Calculated properties

Within GGA-PBEsol, rutile VO2 (-2.4% strain applied along the [001] axis) is found to have an average DOS within approximately ±0.2 eV of the Fermi level of 0.542 states/eV per atom, a spin polarization around the Fermi energy of 74.27 %, a maximum site-projected spin moment of 0.868 Bohr magnetons, an energy relative to the unstrained structure of 6.423 meV per atom and a uniaxial stress σ (positive in tension) of -8.470 GPa.

Within r²SCAN, tetragonal W4Ta3 [I4mm] (in the W4Mo3 lattice) is found to have an average DOS within approximately ±0.2 eV of the Fermi level of 0.656 states/eV per atom.

tetragonal TaCuAl2 [I4/mmm] was studied in optB86b-vdW, where its average DOS within approximately ±0.2 eV of the Fermi level equals 1.089 states/eV per atom and its mean magnitude of the group velocity on the Fermi surface equals 2.742 10⁵ m/s.

Within GGA-PBEsol, HfTiNb2N4 [P2/m] (+1% uniaxial strain along [001], other dimensions held) is found to have an average DOS within approximately ±0.2 eV of the Fermi level of 0.396 states/eV per atom, an energy relative to the unstrained structure of 1.574 meV per atom and a uniaxial stress σ (positive in tension) of 5.072 GPa.

Zr2NbO6 [P-3m1] (+3% biaxial strain in the (0001) plane) was studied in LDA, where its average DOS within approximately ±0.2 eV of the Fermi level equals 0.651 states/eV per atom.

Within GGA-PBEsol, monoclinic CaBAs [C2/m] ((001) plane strained biaxially by -1.2%) is found to have an average DOS within approximately ±0.2 eV of the Fermi level of 0.713 states/eV per atom, an energy relative to the unstrained structure of 1.861 meV per atom and a mean in-plane stress σ∥ (positive = tensile) of -1.159 GPa.

Within PBE+D3(BJ), trigonal TiReSSe3 [P3m1] is found to have an average DOS within approximately ±0.2 eV of the Fermi level of 0.633 states/eV per atom, a spin polarization around the Fermi energy of 10.11 % and a maximum site-projected spin moment of 0.255 Bohr magnetons.

Within r²SCAN, monoclinic BeHg2Zn [P21] is found to have an average DOS within approximately ±0.2 eV of the Fermi level of 0.260 states/eV per atom.

Within GGA-PBE, monoclinic Hf2V2Si3Ge [Pm] is found to have an average DOS within approximately ±0.2 eV of the Fermi level of 0.566 states/eV per atom.

rhombohedral V3Sb2 [R-3m] ((0001) plane strained biaxially by +1%) was studied in GGA-PBE, where its average DOS within approximately ±0.2 eV of the Fermi level equals 0.907 states/eV per atom, its energy relative to the unstrained structure equals 2.754 meV per atom and its mean in-plane stress σ∥ (positive = tensile) equals 2.462 GPa.

Within GGA-PBE, La2IrCuSb4 [P-4m2] is found to have an average DOS within approximately ±0.2 eV of the Fermi level of 0.633 states/eV per atom.

tetragonal ZnGeSi2N4 [I-4] (pressurized to 6 GPa) was studied in GGA-PBE, where its average DOS within approximately ±0.2 eV of the Fermi level equals 0.090 states/eV per atom.

hexagonal Hf3Cu4Ge2 [P-62m] (+2.4% strain applied along the [11-20] axis) was studied in r²SCAN, where its average DOS within approximately ±0.2 eV of the Fermi level equals 0.334 states/eV per atom, its energy relative to the unstrained structure equals 4.618 meV per atom and its uniaxial stress σ (positive in tension) equals 3.829 GPa.

Within LDA, tetragonal NbCo2Pt [P4/mmm] (+2% strain applied along the [110] axis) is found to have an average DOS within approximately ±0.2 eV of the Fermi level of 0.706 states/eV per atom, a mean magnitude of the group velocity on the Fermi surface of 2.713 10⁵ m/s, a spin polarization around the Fermi energy of -17.22 % and a maximum site-projected spin moment of 0.339 Bohr magnetons.

Within LDA, hexagonal Zr2InB [P63/mmc] (+4.5% shear deformation between [11-20] and [1-100]) is found to have an average DOS within approximately ±0.2 eV of the Fermi level of 0.740 states/eV per atom, an energy relative to the unstrained structure of 7.165 meV per atom and a shearing stress (τ) of 2.574 GPa.

cubic ScTe [Fm-3m] was studied in LDA+SOC, where its average DOS within approximately ±0.2 eV of the Fermi level equals 0.698 states/eV per atom and its mean magnitude of the group velocity on the Fermi surface equals 5.827 10⁵ m/s.

PtNiGeSi [Pm] (at 10 GPa) was studied in WC, where its average DOS within approximately ±0.2 eV of the Fermi level equals 0.328 states/eV per atom.

δ-NbN was studied in revPBE, where its average DOS within approximately ±0.2 eV of the Fermi level equals 0.465 states/eV per atom, its mean magnitude of the group velocity on the Fermi surface equals 8.501 10⁵ m/s, its Voigt–Reuss–Hill shear modulus equals 120.4 GPa, its Hill-averaged Young's modulus equals 318.3 GPa, its elastic stiffness c11 equals 619.3 GPa and its elastic stiffness c12 equals 138.1 GPa. When it is measured, the shear modulus is 165 GPa (Voigt average of elastic constants measured by neutron scattering), the Young's modulus is 360 GPa (cubic, 298 K), the C11 is 608 GPa (295 K, neutron scattering) and the C12 is 134 GPa (295 K, neutron scattering).

hcp Tl was studied in WC, where its average DOS within approximately ±0.2 eV of the Fermi level equals 0.442 states/eV per atom.

trigonal SnWSeTe3 [P3m1] was studied in LDA, where its average DOS within approximately ±0.2 eV of the Fermi level equals 0.373 states/eV per atom.

Within vdW-DF, eta-AuSn4 [Ccce] (remark: doubtful) is found to have an average DOS within approximately ±0.2 eV of the Fermi level of 0.515 states/eV per atom.

hcp Ru was studied in PW91, where its average DOS within approximately ±0.2 eV of the Fermi level equals 0.818 states/eV per atom and its mean magnitude of the group velocity on the Fermi surface equals 6.705 10⁵ m/s.

AlB2-type YSi2 was studied in GGA-PBEsol, where its average DOS within approximately ±0.2 eV of the Fermi level equals 0.579 states/eV per atom and its mean magnitude of the group velocity on the Fermi surface equals 6.998 10⁵ m/s.

Within LDA, SrSn2 [P6/mmm] is found to have an average DOS within approximately ±0.2 eV of the Fermi level of 0.465 states/eV per atom, an elastic stiffness c11 of 46.28 GPa, an elastic stiffness c12 of 62.97 GPa, an elastic stiffness c13 of 26.28 GPa, an elastic stiffness c33 of 31.01 GPa and an elastic stiffness c44 of 17.06 GPa.